[DD-RSH-CAM] LiVN2 (space group I-42d): calculated widest gap in the density of states around EF = 2.458 eV, calculated energy gap between occupied and unoccupied states = 2.458 eV
[HISS] GdSI, Cl atom occupying a S lattice site (ClS) in a sheet, 1 of 12 replaced: calculated widest gap in the density of states around EF = 3.707 eV, cell spin magnetic moment = 85 μB, largest local magnetic moment (spin contribution) = 7.061 μB
[HSE06] ZrBrCl, neutral Zr vacancy (VZr) in a sheet, 36-atom simulation cell (remark: doubtful: a hybrid seldom loses a moment, so this one has probably kept a false state from its start): calculated widest gap in the density of states around EF = 0.474 eV, cell spin magnetic moment = 0.000 μB, largest local magnetic moment (spin contribution) = 0.001 μB
[HISS+SOC] GeSi13 (space group C2), neutral antisite Ge on the Si sublattice (GeSi) (site 2 of 7), 56-atom simulation cell: calculated widest gap in the density of states around EF = 1.378 eV, calculated energy gap between occupied and unoccupied states = 1.378 eV
[HSE06] Li2GeF6 (space group P42/mnm), Pt substituting for Li, 1 in 8: calculated widest gap in the density of states around EF = 2.485 eV, calculated energy gap between occupied and unoccupied states = 2.485 eV, cell spin magnetic moment = 1 μB, largest local magnetic moment (spin contribution) = 0.763 μB
[r2SCAN] CdO (cadmium(II) oxide) (space group I4/m), neutral O vacancy (VO), 24-atom simulation cell: calculated widest gap in the density of states around EF = 1.334 eV, calculated energy gap between occupied and unoccupied states = 1.334 eV; vs observed: undoped CdO (Fm-3m): optical gap 2.5 eV
[r2SCANh+SOC] Sn3GeSi2 (space group Cm): calculated widest gap in the density of states around EF = 0.649 eV, calculated energy gap between occupied and unoccupied states = 0.649 eV
[HSE06] CsAgPSe3 (space group P2_1/c), neutral Se vacancy (VSe) (site 2 of 3), 24-atom simulation cell: calculated widest gap in the density of states around EF = 2.614 eV, calculated energy gap between occupied and unoccupied states = 2.614 eV; vs observed: undoped CsAgPSe3 (P21/c): band gap 2.55 eV (powder, 295 K, diffuse reflectance)